First-principles data

Within WC, LiZrPdGa (F-43m) is found to have a volume of 15.5 Å^3/atom.
HfAsBi (P4/nmm) was studied in mBEEF (remark: doubtful), where its D(E) averaged from about 0.4 eV below to about 0.4 eV above E_F equals 0.186 states/eV per atom.
Within DFT-PBEsol, magnesium selenide (P42/mnm) (shear strain of +1.12% between the [001] and [110] directions) (remark: without LO-TO splitting) is found to have an ω_max(Γ) of 310 cm⁻¹.
Within HISS, Y2GeSe (R-3m) is found to have a volume of 25.1 Å^3/atom.
IrRuSc2 (Fm-3m) was studied in DFT-PBEsol, where its volume equals 16.0 Å^3/atom.
TiV2W (Fm-3m) (3 GPa) was studied in r2SCAN+SOC, where its volume equals 14.4 Å^3/atom.
When unstrained AgAlSe2 (I-42d) is measured, the band gap is 2.55 eV. silver aluminum diselenide (P3m1) (-0.75% uniaxial strain parallel to [1-100]) was studied in PBE0, where its calculated minimum direct band gap equals 2.678 eV, its energy relative to the unstrained structure equals 0.320 meV/atom and its uniaxial stress (+ tensile, − compressive) equals -0.643 GPa.
Within MACE-MPA-0 (machine-learned potential), ordered In0.5Al0.5Se (C2/c) is found to have a ΔH_f of -0.69 eV atom⁻¹.
Within HISS, CaInAlGe2 (P3m1) (on the lattice of SrInAlGe2) is found to have a calculated electronic band gap of 0.00 eV.
HfSnPtSe6 (R3) was studied in r2SCAN+D3(BJ), where its volume equals 24.8 Å^3/atom.
Within PET-MAD-S 1.6 (machine-learned potential), K2Mg2PAs (P4mm) is found to have a volume of 25.9 Å^3/atom.
S2Se4Sn3 (P3m1) was studied in r2SCAN+D3(BJ), where its volume equals 25.2 Å^3/atom.
As2H2O6Zr (P-3m1) (same cell size and shape as H2P2ZrO6) was studied in SevenNet-l3i5+D3(BJ) (machine-learned potential), where its minimum optical phonon frequency ω_min at the Γ point (imaginary modes negative) equals -164.5 cm⁻¹.
Within DFT (r2SCAN), In5AlSb6 (R3) is found to have a calculated electronic band gap of 0.35 eV.
GaAlN2 (P4/nmm) (+0.8% biaxial strain in the (001) plane) was studied in hybrid DFT (HSE06), where its calculated minimum direct band gap equals 3.469 eV.
Within hybrid DFT (HSE06), Ag2TlPO4 (I-42m) (on the lattice of Na2TlPO4) is found to have a calculated minimum direct band gap of 3.419 eV.
Within hybrid DFT (HSE06), LaIrCoO6 (P312) is found to have a total magnetic moment per atom of 0.33 Bohr magnetons per atom.
Within DFT-PBEsol, ordered GaP0.5As0.25Sb0.25 (P3m1) (+1% uniaxial strain parallel to [1-100]) is found to have a volume of 22.8 Å^3/atom.
C3Nb2V (P-3m1) was studied in DFT-PBEsol, where its D(E) averaged from about 0.2 eV below to about 0.2 eV above E_F equals 0.417 states/eV per atom, its Hill-averaged shear modulus G_H equals 208.9 GPa, its VRH Young's modulus equals 514.1 GPa, its C11 equals 585.7 GPa, its C12 equals 162.2 GPa and its C13 equals 208.1 GPa.
InNiPdTi (F-43m) was studied in r2SCAN+rVV10, where its ΔH_f equals -0.48 eV atom⁻¹.
Within PET-OMAD-S (machine-learned potential), BaRh2In (R-3m) is found to have a ΔH_f of -0.27 eV atom⁻¹.
Within DFT (r2SCAN), Ag2CdSe2SiTe2 (C2) (remark: doubtful) is found to have a directional harmonic mean hole mass ⟨1/m_h*⟩⁻¹ of 0.896 mₑ.
CTiZr3 (Pm-3m) was studied in DFT-PBEsol, where its ΔH_f equals -0.24 eV atom⁻¹.
LaIrGa3 (I4mm) was studied in MACE-MPA-0 (machine-learned potential), where its incompressibility equals 75 GPa.
Within hybrid DFT (HSE06), CdCu4 (I4/m) is found to have a calculated electronic band gap of 0.00 eV.
A15 Ta3Au (Pm-3n) was studied in hybrid DFT (HSE06), where its ΔH_f equals -0.04 eV atom⁻¹.
Cl3NaNi (R-3) was studied in DFT-PBEsol, where its ΔH_f equals -1.10 eV atom⁻¹.
Within GW (G0W0@r2SCAN), Mg2SnZnO4 (Pmm2) is found to have a calculated electronic band gap of 2.14 eV.
Within PET-OMAD-S (machine-learned potential), InGa4P2As3 (R3m) (at 2 GPa) is found to have a volume of 22.1 Å^3/atom.
Within PET-OMAD-S+D3(BJ) (machine-learned potential), AlGaInP3 (Cm) is found to have a Debye characteristic temperature from elastic data of 366.4 K.
In experiments on SiO2 (hexagonal, P3121), the band gap is 8.9 eV (direct). moganite (silicon dioxide) was studied in HISS, where its calculated electronic band gap equals 8.88 eV.
Within DFT-PBEsol, N6Nb4VZr (R3) (remark: without LO-TO splitting) is found to have an ω_max(Γ) of 676 cm⁻¹.